Simulation summary

At the r2SCAN meta-GGA level, FeCo4In5 (P4/mmm) (remark: doubtful: it includes the strain energy of another functional's geometry) shows a formation energy from the elements of 0.2 eV atom⁻¹. According to DFT-LDA, fcc cobalt metal has an average volume per atom of 10 Å³ per atom. Experimentally, it has a volume of 11.13 Å³/atom (291 K, diffraction). At the r2SCAN meta-GGA level, RbAlP (C2/m) shows an average volume per atom of 26 Å³ per atom. At the WC level, ordered Sn0.625Si0.375 (P-4m2) shows an average volume per atom of 29 Å³ per atom.